First-principles data

(110) cubic WTa surface (#221), thickness t = 11.5 Å by PBE => average nearest-neighbor distance 2.766 Å, slab thickness between the outermost nuclei 9.079 Å, closest atom–atom distance 2.752 Å
(11-20) rhombohedral TaHfC2 surface (#166), thickness t = 6.4 Å by PBE => surface energy γ 3.41 J m⁻²
WAl5 (P6322), (10-10) surface, 12.8 Å film by LDA => workfunction 4.31 eV
Ga4SeS3 (Cm), sheet, 2 layers by HSE03 => calculated direct band gap 2.674 eV
KLaHfTiO6 (F-43m) by PBE => theoretical density 6.359 g/cc, average nearest-neighbor distance 2.151 Å, lattice constant a 8.055 Å, mean bond length at the Ti site for 6-fold coordination 1.965 Å, mean bond length at the Hf site for 6-fold coordination 2.063 Å
(110) tetragonal Sn4PbSe5 surface (#139), thickness t = 6.0 Å by r2SCAN+rVV10 => conduction band minimum below the vacuum level 3.22 eV
2H-LaBr2, Sr replacing La, on 1 of 8 sublattice sites by PBE+D3(BJ) => substitution energy E_sub -0.41 eV
HgSbSe2S, sheet by PBE (remark: doubtful) => E_vac − E_VBM 5.58 eV
tetragonal GaLiO2 (#123) by RPBE+D3 => calculated Eg 0.88 eV; vs experiment: GaLiO2 (Pna21): band gap 5.6 eV (powder, optical band gap)
AlNbN2 (R-3m), (11-20) surface, 8.7 Å film by LDA (remark: doubtful: it includes the strain energy of another functional's geometry) => surface energy γ 3.12 J m⁻²
rhombohedral Zn2Cd5S7 (#160) by MACE-MPA-0 (machine-learned potential) => compression modulus 54 GPa
tetragonal AlCuCo (#107) by r2SCAN => density of states within about 0.2 eV of the Fermi energy 0.434 states/eV per atom, Fermi velocity averaged over the Fermi surface 4.313 10⁵ m/s